DFT results

Sc2Se3 (#166), 2D form, layer count 1 | rVV10 | IP 6.37 eV
NbMo3Se6Te2 (#1) | r2SCAN+D3(BJ) | average DOS within approximately ±0.4 eV of the Fermi level 0.302 states/eV per atom
Sc2RuPd (P4/mmm) | r2SCAN+SOC | average DOS within approximately ±0.2 eV of the Fermi level 0.274 states/eV per atom | mean magnitude of the group velocity on the Fermi surface 5.395 10⁵ m/s
Hf2MoFe3 (#166), Vac_Mo⁰ center, 24-atom supercell | optPBE-vdW (remark: not the ground state) | average DOS within approximately ±0.4 eV of the Fermi level 1.048 states/eV per atom | spin polarisation in the vicinity of the Fermi level -8.53 % | net spin magnetisation per cell 15.17 μ_B | maximum local spin moment 1.637 μ_B
RhPdBi4 (#123), Pb_Bi center, 1 out of 16 | PET-OMat-S (machine-learned potential) | ΔE_sub 0.22 eV
SrAg2GaSn (I4mm), Cu substituting for Ag, 1 in 10 | HSE | average DOS within approximately ±0.4 eV of the Fermi level 0.365 states/eV per atom
Y3NiZn2Al3 (P-62m), neutral He interstitial, 27-atom cell | r²SCAN | average DOS within approximately ±0.4 eV of the Fermi level 0.541 states/eV per atom
HfZrN2 (Pmmn), (010) surface, 4.5 Å film | GGA-PBEsol | specific surface energy 1.67 J m⁻²
In4P3As (P3m1), (11-20) surface, 8.4 Å film | HSE | calculated minimum direct energy gap 2.068 eV
TiV3C2P2 (P3m1) | GGA-PBEsol (remark: without LO-TO splitting) | top zone-centre optical mode 664 cm^-1
Ti3Hf2C2N3 (#166), Vac_C⁰ center, 40-site supercell, all Δμ = 0 relative to the elemental phases | r2SCAN+SOC (remark: doubtful: it includes the strain energy of another functional's geometry) | formation enthalpy 1.67 eV
Ta2NbCN2 (#8), Vac_Ta⁰ center (site 3 of 4), 36-site supercell, all Δμ = 0 relative to the elemental phases | r²SCAN | formation enthalpy 3.87 eV
SnAg2InBi (#156) | r2SCAN+D3(BJ)-ATM | enthalpy of formation 0.07 eV/atom
LiSeAsS (Cm), (010) surface, 5.3 Å film | HSE | conduction band minimum below the vacuum level 3.85 eV
monoclinic wolframite-type CuWO4 (P2/c), (010) surface, 11.0 Å film | GGA-PBEsol (remark: not the ground state) | specific surface energy 0.89 J m⁻²
SrLaFeSnO6 (Pc), Zn substituting for Fe, 1 in 4 | r²SCAN (remark: not the ground state) | calculated maximum gap around the Fermi energy 1.268 eV | calculated E_LUMO − E_HOMO 0.000 eV
WZ InP, Ta_In center, 1 out of 18 | M05-2X (remark: doubtful: the step to a band edge, which was taken from another method's bands, may not hold here) | calculated maximum gap around the Fermi energy 3.269 eV | calculated E_LUMO − E_HOMO 3.269 eV; vs lab value: InP (P63mc): band gap = 1.42 eV (nanostructure, 300 K, photoluminescence)
W2Mo3S4Se6 (#8) | r2SCAN+D3(BJ) | unit-cell parameter a 12.96 Å | unit-cell parameter b 3.250 Å | unit-cell parameter c 14.60 Å
tetragonal double perovskite Sr2ZnWO6, (100) slab, d_slab = 8.3 Å | HSE12s (remark: doubtful: it includes the strain energy of another functional's geometry) | specific surface energy 1.18 J m⁻²
Ag2MnGeS4 (I-4) | LDA | maximum local spin moment 4.520 μ_B
Y8CP3S4 (#166), Lu_Y center (next to 1 C, 2 P and 3 S), 1 out of 16 | GGA-PBEsol | ΔE_sub 0.22 eV
GeSiCSn (#25), (010) slab, d_slab = 5.6 Å | r2SCAN+D3(BJ) (remark: doubtful) | work function Φ 4.69 eV
Rh5NiS8 (#119), Vac_Rh⁰ center (4-fold site), 28-site supercell, all Δμ = 0 relative to the elemental phases | HSE (remark: doubtful: it includes the strain energy of another functional's geometry) | formation enthalpy 1.60 eV
Rb2WF4Cl2 (#12) | GGA-PBEsol | bulk modulus B_0 16 GPa
KBH4 (P42/nmc), (100) surface, 4.6 Å film | PBEsol+D3(BJ) (remark: doubtful: it includes the strain energy of another functional's geometry) | specific surface energy 0.33 J m⁻²
Fe2Co3Ni4 (#12) | HSE (remark: doubtful: it includes the strain energy of another functional's geometry) | enthalpy of formation -0.17 eV/atom
HfZr2S3Te3 (P1), sheet, 1 layer | HSE06+D3(BJ) | conduction band minimum below the vacuum level 4.86 eV
InNbO4 (P2/c), Al substituting for In, 1 in 4 | r²SCAN | unit-cell parameter a 4.754 Å | unit-cell parameter b 5.731 Å | unit-cell parameter c 5.094 Å | average bond length at the dopant site (6 nearest neighbors) 1.979 Å | relative variation of the volume per atom -4.371 %
HfZr4C4 (#87), (100) slab, d_slab = 11.1 Å | GGA-PBEsol | specific surface energy 2.41 J m⁻²
Ba3Ga2, (110) slab, thickness of about 12 Å, with substitution of the outermost Ba by Sr | GGA-PBEsol | work function Φ 2.51 eV
Hf3Ru4Fe (#123) | PBEsol+DMFT | maximum dynamically screened moment of a d shell in the paramagnetic state 2.993 μ_B | max. instantaneous d moment 3.139 μ_B
Sc2MoSi2 (#127) | r²SCAN | unit-cell parameter a 6.684 Å | unit-cell parameter c 3.841 Å